AsF4 in #1, at 6 GPa by HSE06+D3(BJ) (remark: without LO-TO splitting) → highest phonon wavenumber at q = 0 (without LO–TO splitting) 787 cm⁻¹
Ta2Ni in Fmmm by r2SCAN meta-GGA (remark: without LO-TO splitting) → highest phonon wavenumber at q = 0 (without LO–TO splitting) 225 cm⁻¹
chalcopyrite CuGaS2 in I-42d, +1.5% biaxial strain in the (001) plane by PET-MAD-S 1.6 (machine-learned potential) (remark: without LO-TO splitting) → highest phonon wavenumber at q = 0 (without LO–TO splitting) 341 cm⁻¹; vs expt.: unstrained CuGaS2 (chalcopyrite, I-42d): highest zone-centre phonon 372 cm⁻¹ (Raman spectroscopy)
Cd2HgZnSe4 in Cm, +1.6% biaxial strain in the (001) plane, other dimensions held by r2SCAN meta-GGA (remark: without LO-TO splitting) → highest phonon wavenumber at q = 0 (without LO–TO splitting) 192 cm⁻¹
Lu3CuO6 in P-1 by HSE06 hybrid DFT (remark: without LO-TO splitting) → highest phonon wavenumber at q = 0 (without LO–TO splitting) 656 cm⁻¹
H2AlCl5 in #1 by r2SCAN+D3(BJ) (remark: doubtful: the cells may differ in a second way, such as a distortion that only some of them made, so their differences needn't come from the stated change; without LO-TO splitting) → highest phonon wavenumber at q = 0 (without LO–TO splitting) 2817 cm⁻¹
InSbS3 in #12 by DFT-LDA (remark: without LO-TO splitting) → highest phonon wavenumber at q = 0 (without LO–TO splitting) 312 cm⁻¹
K2Pb2Se3 in C2/m by DFT (PBEsol) (remark: without LO-TO splitting) → highest phonon wavenumber at q = 0 (without LO–TO splitting) 158 cm⁻¹
Ca2MgH6 in P-3m1 by PET-OMAD-S (machine-learned potential) (remark: without LO-TO splitting) → highest phonon wavenumber at q = 0 (without LO–TO splitting) 1367 cm⁻¹
GeSi5 in #10 by r2SCAN meta-GGA (remark: without LO-TO splitting) → highest phonon wavenumber at q = 0 (without LO–TO splitting) 513 cm⁻¹
Co2Fe in #15 by SevenNet-0 (machine-learned potential) (remark: without LO-TO splitting) → highest phonon wavenumber at q = 0 (without LO–TO splitting) 242 cm⁻¹
L12 TiCo3, biaxially strained by -2.4% in the (110) plane by PET-OMat-S (machine-learned potential) (remark: without LO-TO splitting) → highest phonon wavenumber at q = 0 (without LO–TO splitting) 316 cm⁻¹